Computed values

formula  space group  system  functional  cell volume per atom [A^3/atom]  experimental value
actinium oxide  P-3m1, trigonal  -  DFT (PBEsol)  18  volume 18.16 Å³/atom (diffraction)
As1 Au2 Cu1 S4  I-42m, tetragonal  -  r2SCAN+SOC  21  -
Cd1 F6 Tl2 Zn1  P4/mmm, tetragonal  at 4 GPa  DFT (LDA)  14  -
Mn1 Na1 Se2  I-4m2, tetragonal  -  DFT (LDA)  22  -